We ran DFT-r2SCAN on metanatrolite (Na2Al2Si3O10) [C2] and found that its V/N is 12.5 Å³/atom. Measurements on it find a volume of 12.96 Å³/atom (diffraction). We ran r²SCAN+U on monoclinic Li4MnWO6 [C2] and found that its V/N is 9.4 Å³/atom. When SnSb4O12 [I4/mmm] is calculated with DFT-r2SCAN, the V/N is 12.8 Å³/atom. We ran DFT-r2SCAN on tetragonal LaAcNpN4 [I4mm] and found that its V/N is 16.8 Å³/atom. We ran r²SCAN+U on monoclinic NiWO4 [P2_1/c] and found that its V/N is 10.9 Å³/atom. In the lab, NiWO4 (P2/c) shows a volume of 10.65 Å³/atom (diffraction). When orthorhombic Li3OsBr8 [C222] is calculated with r²SCAN+rVV10, the V/N is 25.6 Å³/atom. When Ca2NbO3N [Cmc21] is calculated with DFT-r2SCAN, the V/N is 14.1 Å³/atom. When hexagonal Zr3Pd2PtGa3 [P-6] is calculated with DFT-r2SCAN, the V/N is 17.4 Å³/atom. We ran DFT-r2SCAN on cubic CsLa3F10 [Fm-3m] and found that its V/N is 17.0 Å³/atom. We ran r²SCAN+U on triclinic FrMn2O4 [P-1] and found that its V/N is 16.0 Å³/atom. We ran r²SCAN+U on Sr2CrO4 [P21/m] and found that its V/N is 15.2 Å³/atom. As measured, Sr2CrO4 (Pna21) has a volume of 14.80 Å³/atom (diffraction). When orthorhombic Sc5GaSb3 [Pnma] is calculated with DFT-r2SCAN, the V/N is 22.9 Å³/atom. We ran DFT-r2SCAN on tetragonal NbPdZn2 [P4/mmm] and found that its V/N is 14.9 Å³/atom. We ran r²SCAN+rVV10 on La6As3P2Se [C2/m] and found that its V/N is 28.6 Å³/atom. We ran DFT-r2SCAN on monoclinic Zr4NiSi4 [C2/m] and found that its V/N is 16.7 Å³/atom. When monoclinic AgNb2Te4 [Pm] is calculated with r²SCAN+rVV10, the V/N is 25.9 Å³/atom.